[DFT (r2SCAN)] AlBa2MnN3 in #2: max. atomic moment = 2.16 μB, net magnetization = 0.00 T, energy of the lowest non-ferromagnetic order relative to the ferromagnetic state = -118 meV per magnetic atom
[DFT (r2SCAN)] AgFe2Pd in #139: max. atomic moment = 3.21 μB, net magnetization = 1.34 T, unsigned degree of spin polarisation at E_F = 64 %, energy of the lowest non-ferromagnetic order relative to the ferromagnetic state = 71 meV per magnetic atom
[r2SCAN+rVV10] B2CO6Sb in #1: max. atomic moment = 0.38 μB, net magnetization = 0.00 T, unsigned degree of spin polarisation at E_F = 0.00 %, energy of the lowest non-ferromagnetic order relative to the ferromagnetic state = -33 meV per magnetic atom
[DFT (r2SCAN)] cupric fluoride (CuF2) in #61: max. atomic moment = 0.74 μB, net magnetization = 0.00 T, energy of the lowest non-ferromagnetic order relative to the ferromagnetic state = -23.2 meV per magnetic atom [experimental value: CuF2 (P21/c): ordered moment = 0.75 μB (for Cu, at 1.9 K, by neutron diffraction, on a powder)]
[hybrid DFT (HSE06)] AlMn3NaO8 in #4 (remark: the magnetic order is undecided): max. atomic moment = 2.57 μB, net magnetization = 0.00 T, energy of the lowest non-ferromagnetic order relative to the ferromagnetic state = -12 meV per magnetic atom
[r2SCAN+U] CrCuMnO4 in #74: max. atomic moment = 2.98 μB, net magnetization = 0.97 T, energy of the lowest non-ferromagnetic order relative to the ferromagnetic state = 14 meV per magnetic atom
[r2SCAN+U] Cu2Ni2O5 in #12: max. atomic moment = 1.59 μB, net magnetization = 0.00 T, energy of the lowest non-ferromagnetic order relative to the ferromagnetic state = -94 meV per magnetic atom
[DFT (r2SCAN)] Al12Be2Na2Ni7O36Sc in #143 (remark: the magnetic order is undecided): max. atomic moment = 1.96 μB, net magnetization = 0.06 T, energy of the lowest non-ferromagnetic order relative to the ferromagnetic state = 0.0 meV per magnetic atom
[r2SCAN+rVV10] FMoS4V in #1 (remark: the magnetic order is undecided): max. atomic moment = 1.65 μB, net magnetization = 0.11 T, unsigned degree of spin polarisation at E_F = 17 %, energy of the lowest non-ferromagnetic order relative to the ferromagnetic state = 0.0 meV per magnetic atom
[DFT (r2SCAN)] Al4B2Mo3 in #12 (remark: the magnetic order is undecided): max. atomic moment = 0.21 μB, net magnetization = 0.03 T, unsigned degree of spin polarisation at E_F = 1 %, energy of the lowest non-ferromagnetic order relative to the ferromagnetic state = 0.0 meV per magnetic atom
[DFT (r2SCAN)] O5RhSc2 in #63: max. atomic moment = 0.38 μB, net magnetization = 0.00 T, energy of the lowest non-ferromagnetic order relative to the ferromagnetic state = -4 meV per magnetic atom
[DFT (r2SCAN)] Y4CoSi2 in P-6 (remark: the magnetic order is undecided): max. atomic moment = 1.53 μB, net magnetization = 0.08 T, unsigned degree of spin polarisation at E_F = 37 %, energy of the lowest non-ferromagnetic order relative to the ferromagnetic state = 3 meV per magnetic atom
[r2SCAN+U] Cr2F5KO in #123: max. atomic moment = 2.30 μB, net magnetization = 0.00 T, energy of the lowest non-ferromagnetic order relative to the ferromagnetic state = -98 meV per magnetic atom
[DFT (r2SCAN)] CsNa2Sc2Se6Ti in #164 (remark: the magnetic order is undecided): max. atomic moment = 0.88 μB, net magnetization = 0.04 T, unsigned degree of spin polarisation at E_F = 100 %, energy of the lowest non-ferromagnetic order relative to the ferromagnetic state = 0.0 meV per magnetic atom
[r2SCAN+rVV10] Bi2CrS4 in #11 (remark: the magnetic order is undecided): max. atomic moment = 2.79 μB, net magnetization = 0.04 T, unsigned degree of spin polarisation at E_F = 53 %, energy of the lowest non-ferromagnetic order relative to the ferromagnetic state = 0.0 meV per magnetic atom
[r2SCAN+U] O5Ti4 in #87: max. atomic moment = 0.88 μB, net magnetization = 0.00 T, energy of the lowest non-ferromagnetic order relative to the ferromagnetic state = -221 meV per magnetic atom